Task: estimate the r2SCAN+D3(BJ)-ATM result for tetragonal CsRbGeBr4 (space group I4mm) (+1% equibiaxial strain in (110)) (remark: without LO-TO splitting).
Answer: ω_max(Γ) 131 1/cm

Task: estimate the GGA-PBEsol result for trigonal VCr2SiC4 (space group P3m1) (remark: without LO-TO splitting).
Answer: ω_max(Γ) 765 1/cm

Task: estimate the PET-OMAD-S (machine-learned potential) result for tetragonal WNbSi2 (space group P4mm).
Answer: B0 194 GPa

Q: What does PBEsol+DMFT give for hexagonal FeSe (space group P63/mmc)?
A: The long-time d-shell moment in the paramagnet (maximum over sites) is 1.411 Bohr magnetons, the max. d-shell μ_inst is 2.146 Bohr magnetons and the m*/m_band is 2.981.

Q: What does HSE give for orthorhombic In4PAs2Sb (space group Pmm2)?
A: The calculated Eg is 0.28 eV.

Task: estimate the GGA-PBEsol result for orthorhombic Cs2AuAs (space group Cmcm).
Answer: electron band mass 0.38 m_0

Task: estimate the HSE result for Hf2V3NbN6 (space group P-6m2).
Answer: N(E) within ~0.4 eV of EF 0.268 states/eV per atom

Q: What does GGA-PBEsol give for rhombohedral TlAsSe2 (space group R3m) (remark: without LO-TO splitting)?
A: The ω_max(Γ) is 205 1/cm.

Task: estimate the HSE result for hexagonal VPtGa (space group P63/mmc) (remark: not the ground state; doubtful).
Answer: elastic stiffness coefficient c33 251.0 GPa, elastic stiffness coefficient c44 19.79 GPa, Hill-averaged Poisson ratio 0.383, polycrystalline longitudinal sound velocity 4.653 km s⁻¹, transverse wave speed cT in a polycrystalline solid 2.024 km s⁻¹ and Debye temperature ΘD from the average sound velocity 280.0 K

Q: What does MVS give for rhombohedral InSb3Se4Te2 (space group R3m) (in the unit cell of BiSb3Se4Te2)?
A: The calculated direct gap Eg,dir is 1.254 eV.

Task: estimate the HSE result for rhombohedral SrCaBr2 (space group R-3m).
Answer: atomic volume 44.1 A^3/atom

Task: estimate the r²SCAN result for monoclinic In2Ga5Sb4As3 (space group Cm) (remark: without LO-TO splitting).
Answer: ω_max(Γ) 244 1/cm

Q: What does r²SCAN give for tetragonal Pd8Te (space group I4/mmm) (uniaxial strain ε = -2% along [001])?
A: The atomic volume is 15.5 A^3/atom.

Task: estimate the GGA-PBEsol result for cubic NaCaIrH6 (space group F-43m).
Answer: atomic volume 10.1 A^3/atom

Task: estimate the PET-MAD-S 1.6 (machine-learned potential) result for orthorhombic NbMoRuPt (space group Pmmm).
Answer: atomic volume 15.3 A^3/atom

Task: estimate the PET-MAD-S 1.6 (machine-learned potential) result for MgLi2SiSe4 (space group Pmn21).
Answer: lowest Γ-point phonon frequency excluding acoustic modes (imaginary reported as negative) 49.86 1/cm

Q: What does HSE give for orthorhombic RbSr2TaO5 (space group Immm)?
A: The calculated Eg is 4.98 eV.

Q: What does r²SCAN give for tetragonal BaCaNi2Si2 (space group P4mm)?
A: The atomic volume is 23.3 A^3/atom.

Task: estimate the OFR2 result for tetragonal TaAu3Zn2 (space group P4/mmm).
Answer: formation energy -0.17 eV atom⁻¹

Q: What does BEEF-vdW give for CS14 (space group R-3m) (at 3 GPa)?
A: The lowest Γ-point phonon frequency excluding acoustic modes (imaginary reported as negative) is 33.29 1/cm.

Q: What does r²SCAN give for orthorhombic BaMnSnSb (space group Cmcm)?
A: The net magnetization is 1.05 Bohr magnetons per atom.

Q: What does PBEsol+D3(BJ) give for Ag2Sb2O7 (space group C2/m) (remark: doubtful: it includes the strain energy of another functional's geometry)?
A: The formation energy is -0.78 eV atom⁻¹.

Q: What does LDA give for 4H-ZnS (space group P63mc) (uniaxial strain ε = -1.2% along [11-20])?
A: The atomic volume is 18.9 A^3/atom.
Measurements on unstrained ZnS (4-layer polytype, P63mc) find a volume of 19.81 Å³/atom (diffraction).

Q: What does r2SCAN-L give for rhombohedral Rb4MgP2 (space group R-3m)?
A: The atomic volume is 40.2 A^3/atom.

Q: What does SevenNet-l3i5 (machine-learned potential) give for trigonal CsAgPbF6 (space group P312)?
A: The elastic stiffness coefficient c44 is 8.69 GPa, the Hill-averaged Poisson ratio is 0.346, the polycrystalline longitudinal sound velocity is 2.443 km s⁻¹, the transverse wave speed cT in a polycrystalline solid is 1.185 km s⁻¹ and the Debye temperature ΘD from the average sound velocity is 137.9 K.

Q: What does r2SCAN+D3(BJ)-ATM give for cubic Ca3GeO5 (space group P-43m)?
A: The electron band mass is 0.43 m_0.

Q: What does GGA-PBEsol give for tetragonal Ba2AlO3Br (space group P4/nmm)?
A: The static εr is 13.4.

Q: What does HLE16 give for tetragonal AgCd2InS4 (space group I-42m) ((001) in-plane biaxial strain of -4.5%, no out-of-plane cell relaxation)?
A: The average high-frequency dielectric constant is 4.582 and the static refractive index n(0) averaged over directions is 2.140.

Q: What does r²SCAN give for monoclinic VSb4 (space group C2/c) (remark: doubtful: it relaxed to a cell whose proportions differ from the given one's by over 8%; without LO-TO splitting)?
A: The ω_max(Γ) is 234 1/cm.

Task: estimate the evGW0@PBEsol result for tetragonal B2AsSb (space group P-4m2) ([100], [001] shear strain component = +3%).
Answer: calculated Eg 1.24 eV

Task: estimate the mBJ result for monoclinic K2CaZrS4 (space group P2/m).
Answer: calculated Eg 1.94 eV

Q: What does GGA-PBEsol give for zinc-blende CdTe (space group F-43m) (+2.25% shear strain between [001] and [110])?
A: The lowest Γ-point phonon frequency excluding acoustic modes (imaginary reported as negative) is 140.5 1/cm.